At the HSE06@PBE level, LiAgF4 (001) [P2_1/c, No. 14] (8.1 Å thick) shows an ionization potential (IP) of 10.62 eV.

According to RPBE, rubidium hexafluorostannate (11-20) [P-3m1, No. 164] (9.3 Å thick) has a CBM depth below vacuum of 3.02 eV.

When MgSiO3 (enstatite, Pbca) is measured, the band gap is 8.8 eV (300 K, normal-incidence specular reflectance). According to DFT (PBEsol), LiNbO3-type magnesium metasilicate has a calculated minimum direct band gap of 5.488 eV.

According to DFT (PBE), Y2ScInN4 [Cm, No. 8] has a minimum interatomic distance of 2.247 Å.

According to DFT (PBE), neutral interstitial hydrogen in SRO [Cmcm, No. 63] (supercell size: 30 atoms) has a D(E) averaged from about 0.4 eV below to about 0.4 eV above E_F of 0.633 states/eV per atom.

According to DFT (PBE), ordered Sc0.5Al0.5N (11-20) [P3m1, No. 156] (6.7 Å thick) has a surface energy γ of 1.43 J/m².

At the DFT-LDA level, a neutral titanium vacancy (site 3 of 4) in ordered Zr0.25Ti1.75N [Amm2, No. 38] (24-atom simulation cell, with respect to the elemental phases) (remark: doubtful: it includes the strain energy of another functional's geometry) shows a formation energy E_f of 4.41 eV.

According to rSCAN, fluorite-type platinum dialuminide (110) [Fm-3m, No. 225] (4.2 Å thick) has a WF of 4.67 eV.

At the PBEsol+D3 level, a substitutional tin impurity at the aluminum site (site 2 of 4) in Al4Te2SeS [P3m1, No. 156] (1 out of 16) (remark: doubtful) shows a M_tot per cell of 0.082 μ_B and a largest on-site spin moment of 0.015 μ_B.

In the lab, GeO2 (α, tetragonal, P42/mnm) shows a density of 6.239 g/cm³ (293 K). At the DFT (PBEsol) level, α-PbO2-type germanium dioxide shows a crystal density of 6.271 g/cm3, a ⟨d_NN⟩ of 1.875 Å, a lattice parameter along the a axis of 4.326 Å, a b lattice parameter of 5.346 Å, a lattice parameter c of 4.792 Å and an average nearest-neighbor distance around Ge (CN = 6) of 1.902 Å.

At the PET-MAD-S 1.6 (machine-learned potential) level, Pb2PF [R-3m, No. 166] shows an elastic tensor component C44 of 22.86 GPa and a Poisson's ratio from the Hill-averaged bulk and shear moduli of 0.323.

Measurements on MgZnO2 (alloy, P63mc) find a band gap of 4.5 eV (film). According to HSE06@PBE, the (10-10) surface of MgZnO2 [R-3m] (5.2 Å film) has a calculated band gap E_g of 2.27 eV.